monoclinic ordered Ti0.5Zr0.5O2 (space group C2/m, No. 12), +3% uniaxial strain along [001] / HSE06 (remark: doubtful: the result may have an error that comes from the set-up or the analysis) / strong optical absorption onset E_onset at 10 μm⁻¹: 5.013 eV
In3GaTe4, sheet, -1.5% uniaxial strain along a shortest lattice vector / HSE06@PBE / VBM depth below vacuum: 5.7 eV
rhombohedral IrS2 (space group R-3m, No. 166) / r2SCAN+D3(BJ) / mass per unit volume: 7.630 g cm⁻³ / mean distance to the closest neighbouring atom: 2.365 angstrom / lattice parameter a: 3.500 angstrom / lattice parameter c: 15.78 angstrom / avg. NN distance at the S site (3 neighbors): 2.365 angstrom; vs experimental value: IrS2 (orthorhombic, Pnma): density 8.43 g/cm³
orthorhombic SnAu2Ag (space group Cmc2_1, No. 36) / WC (remark: doubtful) / density of electronic states g(E) within roughly 0.2 eV on either side of the Fermi level: 0.348 states/eV per atom
rhombohedral CuCd6 (space group R-3, No. 148) / AM05 (remark: doubtful: it relaxed to a cell whose proportions differ from the given one's by over 8%) / calculated bandgap: 0.0 eV
monoclinic Sc2Ba2O5 (space group C2/m, No. 12) / rigid-ion Morse (force field) / bulk modulus K: 81 GPa
tetragonal Nb2MnO6 (space group P4_2/mnm, No. 136) / HSE06 / atomic volume: 12 Å3/atom; vs experimental value: Nb2MnO6 (Pbcn): volume 11.73 Å³/atom (diffraction)
CoPt4Ni8 (space group C2/m) / r²SCAN / net spin moment: 0.7 μ_B/atom
Cd6SnS3Se4 (space group Cm), +2% biaxial strain in the (001) plane / PET-OMAD-S (machine-learned potential) / atomic volume: 22 Å3/atom
monoclinic NiNb2As (space group P2_1/m, No. 11) / PBEsol+DMFT / largest screened d-shell local moment in the paramagnetic phase: 0.113 Bohr magnetons / maximum instantaneous local moment of a d shell: 1.735 Bohr magnetons / m*/m_band: 1.197
monoclinic FeMnYSi2 (space group C2, No. 5) / PBEsol+DMFT / largest screened d-shell local moment in the paramagnetic phase: 1.915 Bohr magnetons / maximum instantaneous local moment of a d shell: 2.569 Bohr magnetons
Zn4Sn3SiP8 (space group C2) / HSE12s / calculated bandgap: 2.0 eV
scheelite SrWO4 (space group I41/a) / DD-RSH-CAM / calculated bandgap: 7.8 eV
monoclinic ordered Mo0.5W2.5Ir2Ni (space group Cm, No. 8), -1.2% biaxial strain in the (001) plane / PET-OMAD-S (machine-learned potential) / atomic volume: 14 Å3/atom
tetragonal Rh2MnY (space group P4/mmm, No. 123) / WC / calculated bandgap: 0.0 eV
tetragonal CoMnCaBaO5 (space group I4/mmm, No. 139), +1% uniaxial strain along [001] / r²SCAN / net spin moment: 0.8 μ_B/atom